Simulation summary

A15 trivanadium silicide (Pm-3n) by PET-OMat-S (machine-learned potential) → volume per atom 13.0 Å3/atom [measured: volume 13.30 Å³/atom (diffraction)]
AlB2-type VB2 (P6/mmm) by MACE-MPA-0 (machine-learned potential) → volume per atom 7.8 Å3/atom [measured: volume 7.93 Å³/atom (295 K, diffraction)]
α-CsCl (Pm-3m) by DFT (PBE) → volume per atom 35.0 Å3/atom [measured: volume 35.04 Å³/atom (diffraction)]
BeTe (F-43m), +1% uniaxial strain along [111] by GFN1-xTB (tight binding) → volume per atom 21.6 Å3/atom
wurtzite gallium monophosphide by DFT (PBEsol) → volume per atom 20.1 Å3/atom [measured: GaP (F-43m): volume 20.24 Å³/atom (diffraction)]
Y2PS (P4/mmm) by PET-OMAD-S (machine-learned potential) → volume per atom 21.2 Å3/atom
KTaO3 (Pm-3m), +2% biaxial strain in the (001) plane by DFT (PBE) → volume per atom 13.3 Å3/atom [measured: unstrained KTaO3 (Pm-3m): volume 12.69 Å³/atom (298 K, diffraction)]
LiZnPS4 (I-4), at 1.5 GPa by DFT (PBEsol) → volume per atom 19.9 Å3/atom [measured: LiZnPS4 (I-4) at ambient pressure: volume 20.96 Å³/atom (diffraction)]
CuAu-ordered Ga2PAs (P-4m2) by DFT (PBE) → volume per atom 22.6 Å3/atom
1T-SnSSe, under biaxial strain of +2% in the (0001) plane by PBEsol+D3(BJ) → volume per atom 22.8 Å3/atom
NbMoRhAl (P4mm) by DFT (PBEsol) → volume per atom 15.2 Å3/atom
TiSiC₂ (P3m1) by MACE-MPA-0 (machine-learned potential) → volume per atom 11.7 Å3/atom
K2PdBr4 (P4/mmm), +1% uniaxial strain along [001] by WC → volume per atom 33.7 Å3/atom [measured: unstrained K2PdBr4 (P4/mmm): volume 33.79 Å³/atom (diffraction)]
fluorite-type LaH2 (Fm-3m), -0.5% biaxial strain in the (001) plane by r2SCAN meta-GGA → volume per atom 15.1 Å3/atom [measured: unstrained LaH2 (Fm-3m): volume 15.00 Å³/atom (diffraction)]
BaHgO₂ (R-3m), under biaxial strain of -1.5% in the (0001) plane by DFT (PBEsol) → volume per atom 22.9 Å3/atom [measured: unstrained BaHgO2 (P6322): volume 20.59 Å³/atom (diffraction)]
rutile rhodium(IV) oxide by DFT (PBEsol) → volume per atom 10.2 Å3/atom